DFT results

According to HSE06, Ti4Ru3Ag (Pmmm) has a calculated band gap of 0.00 eV.

According to HISS+SOC, ZrRh2Cu (Fm-3m) has a calculated band gap of 0.00 eV.

At the r2SCAN level, alpha-germanium telluride (R3m, No. 160) (-1% [1-100] uniaxial strain) shows an energy relative to the unstrained cell of 0.588 meV/atom and a uniaxial stress, positive in tension of -0.669 GPa.

At the LDA level, SnMoTe4 (Cm, No. 8) shows a volume of 26.7 Å³/atom.

According to PBEsol, Pb2GeSiS8 (C2/m, No. 12) has a formation energy of -0.08 eV/atom.

At the PBEsol level, Ga2PSb (R3m, No. 160) shows a lowest optical phonon at the zone centre (negative if imaginary) of 37.77 cm⁻¹.

According to PBEsol, MgCdPbZnSe4 (I-4) (+1% uniaxial strain along [110]) has an energy relative to the unstrained cell of 0.100 meV/atom and a uniaxial stress, positive in tension of 0.113 GPa.

According to r2SCAN, MgNbPt2 (P4/mmm, No. 123) has a resistivity at 300 K of 10.0 μΩ cm.

According to r2SCAN, Hf3Al2B4 (R32, No. 155) (-0.8% [1-100] uniaxial strain) has a mean transverse strain of 0.219 %.

At the HSE06 level, Cu2CdSiSSe3 (Cm, No. 8) (uniaxial ε_[100] = +1.6%, ε⊥ = 0) shows a calculated smallest direct gap of 1.624 eV, an energy relative to the unstrained cell of 1.908 meV/atom and a uniaxial stress, positive in tension of 1.712 GPa.

According to r2SCAN, Au2O3 (Fdd2) (remark: doubtful: two programs disagree under PBEsol) has a volume of 13.3 Å³/atom. Experiment gives it a volume of 12.95 Å³/atom (diffraction).

At the r2SCAN level, B2 ScZn (Pm-3m, No. 221) (remark: doubtful) shows a mean Fermi velocity of 4.172 10⁵ m/s.

At the r2SCAN level, BaSc2Ag3 (P4/mmm, No. 123) (in the unit cell of BaY2Ag3) shows a resistivity times mean free path, ρλ (along c) of 31.07 10⁻¹⁶ Ω m².

According to PBEsol, LuScSi2O7 (C2) has an electron effective mass of 2.03 m_e.

At the r2SCAN+rVV10 level, La2Ni2Al (Immm, No. 71) (remark: doubtful: it includes the strain energy of another functional's geometry) shows a formation energy of -0.41 eV/atom.

According to PBEsol, Ca3Zn3BiSb2H3 (R3, No. 146) has a mean electronic relative permittivity of 13.41 and a long-wavelength refractive index (mean over directions) of 3.663.